DFT results

Calculations on rock-salt CsBr with DFT (PBEsol) yield a calculated smallest valence-to-conduction band gap at the same k-point of 4.288 eV. Experiment gives CsBr (Pm-3m) a band gap of 7.3 eV. Calculations on W3MoS2Se6 (#156) (+2.4% strain along the [11-20] axis, no transverse cell relaxation) with PET-OMat-S+D3(BJ) (machine-learned potential) yield an energy relative to the unstrained structure of 6.386 meV per atom and an axial stress under uniaxial loading (tensile positive) of 4.306 GPa. Calculations on AlB5N4As2 (#156) with r2SCAN+rVV10 yield a density ρ of 3.622 g/cc, an average nearest-neighbor distance of 1.760 Å, a unit-cell parameter a of 2.699 Å, a unit-cell edge length c of 20.85 Å and a mean distance d_avg of the 3 nearest atoms from the As site of 2.120 Å. Calculations on an isolated sheet of MoSeTe (+0.5% equibiaxial in-plane strain) with DFT-LDA yield a calculated smallest valence-to-conduction band gap at the same k-point of 1.240 eV. With r2SCAN meta-GGA, we obtain for MgHgTe2 (Fd-3m) a volume of 27.7 Å³ per atom. With DFT (PBEsol), we obtain for TiPtZn2 (#225) a volume of 14.0 Å³ per atom. Calculations on Cs2CdPbBr6 (#225) ((001) biaxial strain, ε = +2%) with DFT (PBE) yield a calculated smallest valence-to-conduction band gap at the same k-point of 2.556 eV. With DFT (PBE), we obtain for Ce2CoAgIn (#26) a maximum first-shell Co–neighbour separation r_max of 2.862 Å. Calculations on MgTiS3 (#1) with DFT-LDA (remark: doubtful: it includes the strain energy of another functional's geometry) yield an E_form of -1.38 eV atom⁻¹. Calculations on an isolated sheet of Ga2TeSe (uniaxial strain ε_xx = +2%, x ∥ shortest lattice vector) with PET-OMat-S (machine-learned potential) yield a frequency of the lowest Γ-point optical mode (negative values denote imaginary frequencies) of 46.82 cm^-1. With DFT (PBEsol), we obtain for V3RuCN3 (#156) a density ρ of 7.239 g/cc, an average nearest-neighbor distance of 2.013 Å, a unit-cell parameter a of 2.763 Å, a unit-cell edge length c of 10.68 Å and a mean distance d_avg of the 6 nearest atoms from the V site of 2.052 Å. With DFT (PBEsol), we obtain for La2ZnTiO6 (#148) ((0001) biaxial strain, ε = -2%) a directional harmonic mean hole mass ⟨1/m_h*⟩⁻¹ of 0.836 m_0, an energy relative to the unstrained structure of 10.82 meV per atom and a direction-averaged in-plane stress σ_ip (positive for tension) of -6.998 GPa. With DFT (PBEsol), we obtain for Cd4Pb2SeS5 (#156) (remark: without LO-TO splitting) an ω_max(Γ) of 293 cm^-1. With DFT (PBEsol), we obtain for a sheet of Ge2SSe (+1.5% biaxial strain in its plane) an IP of 4.63 eV. Calculations on In3AsSb2 (#119) with PET-OMAD-S (machine-learned potential) yield a volume of 32.4 Å³ per atom. With SevenNet-l3i5 (machine-learned potential), we obtain for InBPSb (#25) (remark: doubtful: the cell is unstable against strain in DFT) a K_0 of 71 GPa. With WC, we obtain for SrPbTi2O6 (#25) (remark: doubtful) a directional harmonic mean hole mass ⟨1/m_h*⟩⁻¹ of 1.433 m_0. Calculations on GeSiO4 (#3) with PET-MAD-S 1.6 (machine-learned potential) yield a volume of 13.2 Å³ per atom. With DFT (PBE), we obtain for Cr4Al13Ge4 (F-43m) a volume of 16.1 Å³ per atom. Calculations on B2 ScAg (#221) with LAK yield an E_form of -0.13 eV atom⁻¹. Experiment gives it a formation enthalpy of -52.5 kJ/mol, or -0.272 eV/atom. With optB88-vdW, we obtain for cubic GaSb a K_0 of 43 GPa. Experimentally, GaSb (F-43m) has a bulk modulus of 55 GPa (cubic). Calculations on InAlN2 (#156) with r2SCAN meta-GGA yield a volume of 12.9 Å³ per atom. With DFT (PBE), we obtain for HfZrNi2Sn2 (#160) (+2% strain along the [0001] axis, no transverse cell relaxation) a conduction-band effective mass of 0.51 m_0. With DFT (PBE), we obtain for TaSbO5 (#6) a K_0 of 177 GPa.